{"formula": "gillespite I (BaFeSi₄O₁₀)", "xc": "revTPSS", "net magnetic moment μ [μB per atom]": 0.25}
{"formula": "gadolinium monosilicide (GdSi)", "sg": "Pnma, #62", "lab value": "saturation moment per atom = 3.65 μB (single crystal, in a saturating field, 4.2 K, pulsed-field magnetization up to 40 T)", "xc": "revPBE+D3", "remark": "in its own antiferromagnetic order", "net magnetic moment μ [μB per atom]": 0.00}
{"formula": "D8₈ Mn₅Si₃", "xc": "revPBE+D3", "remark": "in its own antiferromagnetic order", "net magnetic moment μ [μB per atom]": 0.00}
{"formula": "Heusler Co₂FeGe", "lab value": "saturation moment per atom = 1.525 μB (polycrystal, magnetometry)", "xc": "rev-vdW-DF2", "net magnetic moment μ [μB per atom]": 1.38}